{"formula": "Ga6PAs5", "sg": "P3m1", "xc": "r2SCAN meta-GGA", "volume per atom [Å3/atom]": 22.3}
{"formula": "YSc3InN5", "sg": "Imm2", "case": "at 5 GPa", "xc": "MACE-MPA-0 (machine-learned potential)", "volume per atom [Å3/atom]": 12.1}
{"formula": "D022 vanadium trialuminide", "xc": "r2SCAN meta-GGA", "volume per atom [Å3/atom]": 14.4}
{"formula": "ordered InTe0.5Se0.25S0.25", "sg": "P3m1", "case": "P3m1 ordered phase, 12% dissimilar pairs", "xc": "MACE-MPA-0+D3(BJ) (machine-learned potential)", "volume per atom [Å3/atom]": 32.0}
{"formula": "ordered Hf0.25Ti0.75Si", "sg": "Pm", "xc": "PET-OMAD-S (machine-learned potential)", "volume per atom [Å3/atom]": 15.1}
{"formula": "ordered Ba0.5Sr0.5Hf0.5Ti0.5O3", "sg": "P42/mmc", "xc": "MACE-MPA-0 (machine-learned potential)", "volume per atom [Å3/atom]": 13.6}
{"formula": "Ba2SrTi3O9", "sg": "Cmmm", "case": "+1.5% biaxial strain parallel to (001)", "xc": "SevenNet-l3i5 (machine-learned potential)", "volume per atom [Å3/atom]": 13.1}
{"formula": "PtSSe", "sg": "P-6m2", "xc": "DFT-LDA", "volume per atom [Å3/atom]": 18.2}
{"formula": "ordered AlP0.25As0.75", "sg": "Pmm2", "case": "+3% biaxial strain parallel to (001)", "xc": "GGA-PBE", "volume per atom [Å3/atom]": 23.5}
{"formula": "BiSbSeTe2", "sg": "P21/m", "xc": "SevenNet-0+D3(BJ) (machine-learned potential)", "volume per atom [Å3/atom]": 30.9}
{"formula": "ordered Mg0.75Cd0.25O", "sg": "Pm-3m", "case": "+1% biaxial strain parallel to (110)", "xc": "GGA-PBEsol", "volume per atom [Å3/atom]": 10.8}
{"formula": "Cd2ZnTe3", "sg": "Cm", "xc": "Stillinger-Weber (force field)", "volume per atom [Å3/atom]": 32.0}
{"formula": "MgO (magnesium monoxide)", "experimental value": "volume = 9.31 Å³/atom (296 K, diffraction)", "xc": "PET-OMAD-S (machine-learned potential)", "volume per atom [Å3/atom]": 9.4}
{"formula": "ZrGe (zirconium monogermanide)", "sg": "Cmcm", "xc": "GGA-PBEsol", "volume per atom [Å3/atom]": 20.8}
{"formula": "W2TaReS8", "sg": "P-6m2", "case": "+1% uniaxial deformation along [11-20]", "xc": "r2SCAN+D3(BJ)", "volume per atom [Å3/atom]": 18.4}
{"formula": "cubic lead titanium oxide", "sg": "Pm-3m", "case": "initial space group: Pm-3m", "experimental value": "PbTiO3 (P4mm): volume = 12.68 Å³/atom (298 K, diffraction)", "xc": "GGA-PBE", "volume per atom [Å3/atom]": 12.5}
{"formula": "rutile titanium(IV) oxide", "case": "+0.75% biaxial strain parallel to (001)", "experimental value": "unstrained TiO2 (P42/mnm): volume = 10.39 Å³/atom (300 K, diffraction)", "xc": "GFN1-xTB (tight binding)", "volume per atom [Å3/atom]": 9.4}
{"formula": "Pt3Pb2TeS", "sg": "R3m", "case": "+1.5% biaxial strain parallel to (0001)", "xc": "PET-MAD-S 1.6 (machine-learned potential)", "volume per atom [Å3/atom]": 24.3}
{"formula": "BaSnHf2O6", "sg": "Pmm2", "case": "-0.8% biaxial strain parallel to (001)", "xc": "GGA-PBEsol", "volume per atom [Å3/atom]": 14.0}
{"formula": "Ag5AuIn2", "sg": "C222", "case": "-1.6% uniaxial deformation along [010]", "xc": "GGA-PBEsol", "volume per atom [Å3/atom]": 17.7}
{"formula": "α-gallia", "case": "+1% uniaxial deformation along [0001]", "experimental value": "unstrained Ga2O3 (C2/m): volume = 10.44 Å³/atom (273 K, diffraction)", "xc": "GFN1-xTB (tight binding)", "volume per atom [Å3/atom]": 10.5}
{"formula": "Ba2TiSnO6", "sg": "P4/mmm", "case": "+1.5% biaxial strain parallel to (001)", "xc": "PET-OMat-S (machine-learned potential)", "volume per atom [Å3/atom]": 14.2}
{"formula": "tetragonal potassium chlorostannate", "sg": "P4/mnc", "case": "+3% uniaxial deformation along [001]", "experimental value": "unstrained K2SnCl6 (P4/mnc): volume = 27.61 Å³/atom (diffraction)", "xc": "PET-MAD-S 1.6 (machine-learned potential)", "volume per atom [Å3/atom]": 28.2}
{"formula": "C40 niobium disilicide", "case": "-3.6% biaxial strain parallel to (0001)", "experimental value": "unstrained NbSi2 (P6222): volume = 14.60 Å³/atom (diffraction)", "xc": "MACE-MPA-0 (machine-learned potential)", "volume per atom [Å3/atom]": 14.0}
{"formula": "ordered Ta0.75Nb0.25C", "sg": "P2/c", "xc": "GGA-PBEsol", "volume per atom [Å3/atom]": 11.0}
{"formula": "TaW2Mo", "sg": "P2/m", "case": "-1% uniaxial deformation along [010]", "xc": "EAM (force field)", "volume per atom [Å3/atom]": 16.2}
{"formula": "CoNiAl", "sg": "F-43m", "xc": "DFT-LDA", "volume per atom [Å3/atom]": 12.9}
{"formula": "ordered InGa0.5Al1.5PN2", "sg": "P1", "case": "+2.4% biaxial strain parallel to (001)", "xc": "PET-OMat-S+D3(BJ) (machine-learned potential)", "volume per atom [Å3/atom]": 15.2}
{"formula": "ordered Si0.5Sn0.5", "sg": "Cm", "xc": "GGA-PBEsol", "volume per atom [Å3/atom]": 26.6}
{"formula": "ordered InSb0.5P0.5", "sg": "P-4m2", "xc": "WC", "volume per atom [Å3/atom]": 30.3}
{"formula": "FeNbAs2Cl2", "sg": "P-6m2", "case": "(10-10)-layered antiferromagnetic order", "xc": "PBE+D3(BJ)", "volume per atom [Å3/atom]": 18.1}
{"formula": "InAl2PAs2", "sg": "I-4m2", "case": "at 2 GPa", "xc": "GGA-PBEsol", "volume per atom [Å3/atom]": 23.0}